Computed values

tetragonal barium copper selenide (BaCu2Se2) (I4/mmm, no. 139), -1.5% biaxial strain in the (001) plane / DFT (PBE) / volume 21.7 Å³/atom; vs experimental value: unstrained BaCu2Se2 (I4/mmm): volume 21.52 Å³/atom (diffraction)
HfWSi (P3m1) / DFT (PBE) / volume 18.0 Å³/atom
wurtzite BeO, at 6 GPa / DFT-LDA / volume 6.5 Å³/atom; vs experimental value: BeO (P63mc) at ambient pressure: volume 6.90 Å³/atom (diffraction)
trigonal mercury zinc selenide (Hg2ZnSe3) (P3m1, no. 156) / DFT (r2SCAN) / volume 27.3 Å³/atom
face-centered cubic Pt, +4.5% uniaxial strain along [110] / MEAM (force field) / volume 15.2 Å³/atom; vs experimental value: unstrained Pt (Fm-3m): volume 15.09 Å³/atom (diffraction)
ScF3 (Pm-3m) / DFT (r2SCAN) / volume 16.5 Å³/atom; vs experimental value: volume 16.15 Å³/atom (300 K, diffraction)
tetragonal ordered In0.5Ga0.5N (P-4m2, no. 115), +1% biaxial strain in the (110) plane / DFT (PBE) / volume 13.9 Å³/atom
trigonal HfTiCP (P3m1, no. 156) / PET-MAD-S 1.6 (machine-learned potential) / volume 13.9 Å³/atom
B2 AgSc (Pm-3m, no. 221) / rev-vdW-DF2 / volume 19.9 Å³/atom; vs experimental value: volume 19.86 Å³/atom (diffraction)
tetragonal ordered Mg0.5Hg0.5S (P-4m2, no. 115), +2% biaxial strain in the (001) plane / PBE+D3 / volume 24.4 Å³/atom
hcp Cd (P6_3/mmc, no. 194), at 4 GPa / PBEsol+D3(BJ) (remark: doubtful: the cell's symmetry or starting geometry may have kept it from a lower structure) / volume 18.5 Å³/atom; vs experimental value: Cd (P63/mmc) at ambient pressure: volume 21.59 Å³/atom (diffraction)
hexagonal vanadium niobium carbide (VNbC2) (P-6m2, no. 187) / PET-OMat-S (machine-learned potential) / volume 12.2 Å³/atom